compound; space group; case; method; remark; result; expt.
Ba3BPO3; P63/mmc; +2% biaxial strain in the (0001) plane; DFT-LDA; -; calculated Eg^dir 1.481 eV; -
CdZnGe2O6; #146; -; r2SCAN+D3(BJ); doubtful: it includes the strain energy of another functional's geometry; ΔHf -1.7 eV/atom; -
defect chalcopyrite CdIn2Te4; #82; -; DFT (r2SCAN); -; calculated Eg 1.4 eV; band gap = 1.2 eV (295 K, photocurrent spectroscopy)
TaTiSi2; #26; in the ZrTiSi2 lattice; DFT (PBE); doubtful; total density of states (TDOS) at EF 0.486 states/eV per atom; -
Ba2SnTiO6; #99; -; DFT (r2SCAN); doubtful; hole effective mass (harmonic mean over directions) 1.158 m0; -
BaSi6N8; Imm2; -; HSE06@PBE; -; calculated Eg 4.6 eV; -
Mg9Tb11Ni4; #65; -; DFT (PBE); -; ΔHf -0.2 eV/atom; -
Sc2GaAlO6; #187; -; SevenNet-0 (machine-learned potential); -; ΔHf -3.0 eV/atom; -
ordered Mo0.875W0.125; #229; uniaxially strained by -3% along [001]; DFT (PBEsol); -; "electronic density of states near the Fermi level (within about 0.2 eV) 0.565 states/eV per atom; energy relative to the unstrained structure 19.48 meV atom⁻¹; uniaxial stress (+ tensile, − compressive) -13.33 GPa"; -
CdSiCS; #156; uniaxially strained by -1.5% along [0001]; DFT (PBEsol); -; cell volume per atom 15 Å^3/atom; -
HgBeS2; #186; -; DFT-LDA; -; cell volume per atom 19 Å^3/atom; -
MnWB2; #38; -; PET-OMat-S (machine-learned potential); -; ΔHf -0.4 eV/atom; -
Al8AsP3Sb4; R3m; at 4.5 GPa; GLLB-SC; -; calculated Eg^dir 0.797 eV; -
L12 PtNi3; -; in the PtCu3 lattice; DFT (PBE); -; "electronic density of states near the Fermi level (within about 0.2 eV) 1.703 states/eV per atom; Fermi-surface average of vF 2.418 10⁵ m/s; degree of spin polarisation around EF -72.85 %; maximum site-projected spin moment 0.754 μ_B"; -
CoNiCu; P3m1; -; DFT (r2SCAN); -; "electronic density of states near the Fermi level (within about 0.2 eV) 0.919 states/eV per atom; Fermi-surface average of vF 3.441 10⁵ m/s; degree of spin polarisation around EF -69.40 %; maximum site-projected spin moment 1.913 μ_B"; -
MgZn5O6; #146; biaxial ε∥ = +1%, (0001) plane; DFT (PBEsol); -; cell volume per atom 12 Å^3/atom; -